BiSbTe3 (C2/m), neutral Bi-on-Sb antisite, 30-atom cell, from the pure elements; PBEsol+D3(BJ); defect formation energy: -0.25 eV
B20 NiSi; MACE-MPA-0 (machine-learned potential); volume: 11.2 Å³/atom; vs lab value: NiSi (Pnma): volume 12.10 Å³/atom (diffraction)
MgCd2Se3 (P63mc); DFT-PBE; lattice constant a: 4.344 Å; lattice constant c: 21.19 Å; density: 4.662 g/cm³; mean distance to the nearest neighbour: 2.641 Å; shortest distance between two atoms: 2.603 Å
GeSb2Se2Te2 (R3m, rhombohedral), 2D sheet, 1 layer; r2SCAN+rVV10 (remark: doubtful); electron affinity: 4.84 eV
Hf2TiN3 (P-3m1), (10-10) surface, 10.8 Å film; DFT-PBEsol; density of states within about 0.2 eV of the Fermi level: 0.373 states/eV per atom
half-Heusler YPtSb(110) slab, 13.8 Å film; DFT-r2SCAN; work function: 3.59 eV
VTaC2 (P4/mmm, tetragonal), B_C (next to 4 Ta and 2 V), 1 in 16; DFT-PBEsol; density of states within about 0.4 eV of the Fermi level: 0.493 states/eV per atom
FeTaSe4 (Cm, monoclinic), 2D sheet, 1 layer; PBE+D3(BJ); density of states within about 0.2 eV of the Fermi level: 0.277 states/eV per atom
Cu2NiSn (Cmcm, orthorhombic); AM05; density of states within about 0.2 eV of the Fermi level: 0.450 states/eV per atom
Li3Mg3Ag2 (Amm2), Sn substituting for Li (site 1 of 2), 1 in 12; DFT-PBEsol; substitution energy: -0.51 eV
PdPTe (Cm, monoclinic), neutral H_i, 24-atom cell; DFT (LDA); largest shift of a host atom: 0.532 Å
MgCu2O4 (C2/c), neutral Mg vacancy, 28-atom cell; PBEsol+D3(BJ); computed gap between filled and empty levels: 0.000 eV
ordered In0.5Ga0.5S0.25Se0.75 (Cm, monoclinic), 2D sheet, 1 layer; DFT-r2SCAN (remark: doubtful); ionization energy: 6.45 eV
BN (P-6m2, hexagonal), 2D sheet, 5 layers; DFT (LDA); computed band gap: 4.19 eV; vs lab value: BN (P-6m2): optical gap 5.83 eV (film, 1 layer, UV-vis absorption)
SrAl2Si2 (P-3m1); DFT-r2SCAN; density of states within about 0.4 eV of the Fermi level: 0.104 states/eV per atom
Pt2Mo-type VNi2(100) slab (Immm, orthorhombic), 5.0 Å film; DFT-PBE; work function: 4.03 eV
MoSSe (P-6m2, hexagonal), As_Se, 1 in 8; r2SCAN+D3(BJ) (remark: doubtful: the moment doesn't fit the electron count, so bands are partly filled on this k-mesh); net spin moment of the cell: 0.875 μB; largest spin moment on one atom: 0.127 μB
NaAlI4 (Pnma, orthorhombic); HSE06@PBE; computed widest gap near the Fermi level: 4.480 eV; computed gap between filled and empty levels: 4.480 eV
Al3PAsSb(010) slab (Cm, monoclinic), 4.1 Å film; DFT-r2SCAN; ionization energy: 5.80 eV
TiNbO4 (P-421m, tetragonal); MACE-MPA-0 (machine-learned potential); volume: 11.5 Å³/atom
Sn3ZnO4 (I4mm, tetragonal); SevenNet-l3i5 (machine-learned potential) (remark: doubtful: it includes the strain energy of another functional's geometry); energy of formation: -1.21 eV/atom
4H-Cu (P63/mmc); r2SCAN+D3(BJ); density of states within about 0.4 eV of the Fermi level: 0.289 states/eV per atom
Ti4Nb3Al9 (P4/mmm, tetragonal); DFT-PBEsol; density of states within about 0.4 eV of the Fermi level: 0.640 states/eV per atom
CdHgTe2 (P3m1), (11-20) surface, 4.6 Å film; DFT-PBEsol; ionization energy: 5.37 eV
In4CN3 (Pm-3m, cubic), P_C, 1 in 4; DFT-PBEsol; density of states within about 0.4 eV of the Fermi level: 0.302 states/eV per atom
ordered Ga0.75Al0.25P0.25As0.75 (P1, triclinic), Zn_Al, 1 in 4; DFT-PBE (remark: doubtful); substitution energy: 1.05 eV
β-brass (CuZn) (Pm-3m, cubic), Li_Zn, 12.5% Li; DFT-r2SCAN (remark: doubtful: the k-mesh, or the interpolation on it, may be too coarse); density of states within about 0.4 eV of the Fermi level: 0.269 states/eV per atom
α-PbO2-type SnO2(010) slab, 8.7 Å film; DFT-PBE; surface energy: 1.31 J/m2
WMo2S6 (Cm, monoclinic), Fe_Mo (site 2 of 2), 1 in 6; PBE+D3(BJ); substitution energy: 3.06 eV
Bi2O3 (R-3c, rhombohedral); DFT-r2SCAN (remark: doubtful: it includes the strain energy of another functional's geometry); energy of formation: -1.31 eV/atom; vs lab value: Bi2O3 (P21/c): formation enthalpy -570.7 kJ/mol, or -1.183 eV/atom (298 K, Kubaschewski thermochemical tables)
ordered Na0.5Li0.5AlSe2(100) slab (C2221, orthorhombic), 9.1 Å film; DFT-PBEsol; electron affinity: 3.69 eV
ordered W0.5Mo0.5N (P63/mmc, hexagonal), C_N, 1 in 16; DFT-PBEsol; lattice constant a: 2.843 Å; lattice constant c: 11.38 Å; mean distance from the doped site to its 6 nearest neighbours: 2.157 Å; change in volume per atom: 0.198 %